First-principles data

ordered Si$_{0.5}$Ge$_{0.5}$ in P-3m1, no. 164 by GGA-PBE -> elastic constant C$_{44}$ 43.65 GPa
HfTa$_{2}$ZrSi$_{4}$ in Pmm2, no. 25, +1% equibiaxial strain in (001) by r²SCAN -> theoretical E$_{gap}$ 0.00 eV
HfNiSi$_{2}$ in Pmma, no. 51 by PET-OMat-S (machine-learned potential) -> lowest optical-branch frequency at the BZ center (negative for an imaginary mode) 90.14 1/cm
γ-molybdenum monocarbide in P-6m2, no. 187 by GGA-PBE -> volume 10.4 Å^3/atom
ordered Ga$_{0.5}$Al$_{0.5}$N in R-3m, no. 166 by LDA -> volume 8.7 Å^3/atom
InGa$_{2}$PAs$_{2}$ in P3m1, no. 156 by HSE03 -> theoretical minimum vertical band gap 0.388 eV
α-germanium by GFN1-xTB (tight binding) (remark: without LO-TO splitting) -> highest Γ-point phonon frequency 228 1/cm [measured: highest zone-centre phonon = 301 cm⁻¹ (Raman spectroscopy)]
MgZnAs$_{2}$O$_{7}$ in C2, no. 5 by GGA-PBE -> theoretical E$_{gap}$ 2.53 eV
PdNiAu$_{2}$Sn$_{4}$ in P-3m1, no. 164 by GGA-PBEsol -> volume 20.0 Å^3/atom
ordered AlP$_{0.6}$As$_{0.4}$ in R3m, no. 160, under uniaxial strain of +1% in the [0001] direction by HSEsol -> theoretical minimum vertical band gap 2.893 eV
Sn2ZrTiO6 in Amm2 by GGA-PBE -> theoretical density 5.390 g cm⁻³, average nearest-neighbor distance 2.000 Å, a-axis length 3.934 Å, lattice parameter b 7.883 Å, unit cell dimension c 9.387 Å, avg. NN distance at the Sn site (8 neighbors) 2.669 Å
Pb$_{3}$F$_{5}$I in Cmc2$_{1}$, no. 36, at a pressure of 3 GPa by HSE -> theoretical E$_{gap}$ 4.15 eV
CuPt-ordered In$_{0.5}$Ga$_{0.5}$Sb in R3m, no. 160, -2.4% equibiaxial strain in (0001) by PET-OMat-S (machine-learned potential) -> volume 32.1 Å^3/atom
Na2TaNbO6 in C2 by HSE06@PBE -> theoretical E$_{gap}$ 5.88 eV
B20 cobalt monosilicide in P2$_{1}$3, no. 198, -1.5% equibiaxial strain in (001) by PET-OMat-S+D3(BJ) (machine-learned potential) -> energy relative to the unstrained structure 6.811 meV atom⁻¹, ⟨σ$_{∥}$⟩ (tension positive) -7.088 GPa
Al2GaInS6 in R3, No. 146 by MACE-MPA-0+D3(BJ) (machine-learned potential) -> elastic constant C$_{44}$ 30.67 GPa, ν$_{H}$ 0.328, speed of sound (longitudinal, polycrystalline) 6.126 km/s, transverse elastic wave velocity in the polycrystal 3.102 km/s, Θ$_{D}$ (elastic) 392.2 K